## Ti2TaFe (I4/mmm)
MS-PBEl results
net magnetization: 0.13 Bohr magnetons per atom

## AuSn (P4/mmm), (110) surface plane, 14.6 Å film
PBEsol+D3(BJ) results
computed bandgap: 0.00 eV
observed: bulk AuSn (B8_1, P63/mmc): band gap = 0 eV (a metal, no gap)

## Y3FeAg (P21/m)
r2SCAN results
shortest interatomic distance d_min: 2.111 Å

## Bi2Se2ClI (P3m1)
DD-r²SCANH results
computed widest DOS gap near the Fermi level E_F: 1.786 eV
computed gap between the highest occupied and lowest unoccupied levels: 1.786 eV

## Y3PtAu2In3 (P-62m), (10-10) surface plane, 19.9 Å film
vdW-DF3-opt1 results
vacuum work function: 3.72 eV

## Au4Sn2Bi3 (C2/m), (010) surface, 6.3 Å film
r2SCAN results
electronic DOS in a window of about ±0.2 eV centered on the Fermi energy: 0.378 states/eV per atom

## HfZr3Se4Te4 (Cm)
rMS-RPBEl results
electronic DOS in a window of about ±0.4 eV centered on the Fermi energy: 0.204 states/eV per atom

## Hf2Mo2C3 (C2/m), (001) surface plane, 15.6 Å film
r²SCAN+rVV10 results
specific surface energy: 2.69 J m-2

## Ti2VSi2Ge (Cmmm), (010) surface plane, 8.6 Å film
PBEsol results
vacuum work function: 3.92 eV

## Sc6GeAs2Te3 (P-1), neutral antisite Ge on the Sc sublattice (GeSc) (next to 3 As and 3 Te), 36-atom cell, from the pure elements
MACE-MPA-0 (machine-learned potential) results
formation enthalpy: 2.74 eV

## YRh2NiB (P2/m), Ag substitutional on Ni (AgNi), 1 in 6
PBEsol results
ΔE_sub: 1.24 eV

## Ni2Cu4Al9 (P-3m1), Co substitutional on Cu (CoCu) (next to 8 Al and 3 Ni), 1 in 12
PBEsol results
electronic DOS in a window of about ±0.4 eV centered on the Fermi energy: 0.214 states/eV per atom

## Sr3Mg2Cu2As4 (P-3m1)
PET-OMat-S+D3(BJ) (machine-learned potential) results
bulk modulus B_0: 57 GPa

## 2H-niobium(IV) telluride, free-standing 2D crystal, 1 layer
BEEF-vdW results
vacuum work function: 5.25 eV

## platinum ditelluride (C2/m), free-standing 2D crystal, 2 layers
r²SCAN+D3(BJ) results
cleavage energy: 0.46 J m-2

## Pb3Sn2S3Se2 (I4mm), (110) surface plane, 8.9 Å film
HSE06 results
computed bandgap: 1.15 eV

## HfCrAl4 (Pmma), (001) surface plane, 19.7 Å film
HSE12 results
electronic DOS in a window of about ±0.2 eV centered on the Fermi energy: 0.275 states/eV per atom
spin polarization around the Fermi energy: 12.56 %
maximum site-projected spin moment: 3.782 μ_B

## copper germanium sulphide (Imm2), (100) surface plane, 3.7 Å film
r²SCAN+SOC results
remark: doubtful: it includes the strain energy of another functional's geometry
specific surface energy: 0.37 J m-2

## chalcopyrite silver gallium ditelluride, Sc substitutional on Ag (ScAg), 1 in 8
r2SCAN results
a-axis length: 6.379 Å
lattice parameter c: 12.32 Å
average distance from the impurity site to the 4 nearest atoms: 2.806 Å
lattice volume change on a per-atom basis: 2.205 %

## Mg3ZnC4N8 (R-3m)
DSH results
computed bandgap: 5.45 eV

## BaIrP (Cmce), (110) surface plane, 9.1 Å film
r²SCAN+rVV10 results
specific surface energy: 1.06 J m-2

## CsCNSe (Pnma)
r2SCAN results
a-axis length: 8.229 Å
lattice parameter b: 6.425 Å
lattice parameter c: 8.571 Å
calculated density: 3.487 g/cm3
mean NN distance: 1.841 Å
shortest interatomic distance d_min: 1.181 Å
observed: a = 8.119, b = 6.339, c = 8.481 Å (single crystal, single-crystal X-ray diffraction, on the paper's own axes)

## BaLaAgS3 (C2/m), neutral Ag vacancy, 36-atom cell, from the pure elements
r²SCAN+D3(BJ) results
formation enthalpy: 1.06 eV

## HgZnS2, (110)-oriented film, about 8 Å thick (on the ordered crystal's own axes), with Te for the outermost S
PBEsol results
electron affinity χ: 3.93 eV

## Mo3VTe8 (P-6m2), neutral Mo-site vacancy (v_Mo) (site 1 of 2), 36-atom cell, from the pure elements
rVV10 results
remark: doubtful
formation enthalpy: 3.07 eV

## ZrTi7Se8 (Cm)
r2SCAN results
average nearest-neighbor distance around Ti (CN = 8): 2.735 Å
average nearest-neighbor distance around Zr (CN = 8): 2.791 Å

## Ga2Al2P3As (P3m1), (11-20) surface, 7.8 Å film
HSE06 results
VBM depth below vacuum: 6.09 eV

## Ba5Nb4O15 (P-3m1), Ga substituting for Nb (3-fold site), 1 in 4
DSH results
computed gap between the highest occupied and lowest unoccupied levels: 2.322 eV
net magnetic moment of the simulation cell (spin only): 2 μ_B
maximum site-projected spin moment: 0.606 μ_B

## ZrRhCuSi2 (I-4m2), neutral Zr-on-Rh antisite, 25-atom cell
r2SCAN results
average displacement of first-nearest-neighbor atoms away from the defect site: 0.106 Å
greatest distance moved by any host atom: 0.191 Å

## ZnVO3 (Pnma), (100) surface plane, 5.1 Å film
r2SCAN results
VBM depth below vacuum: 4.77 eV

## potassium manganese trichloride (P2_1/m), (001) surface plane, 8.0 Å film
HISS results
remark: not the ground state
computed bandgap: 5.82 eV

## GaAl3AsSb3 (P3m1), (11-20) surface plane, 8.5 Å film
LDA results
remark: doubtful: it includes the strain energy of another functional's geometry
specific surface energy: 0.59 J m-2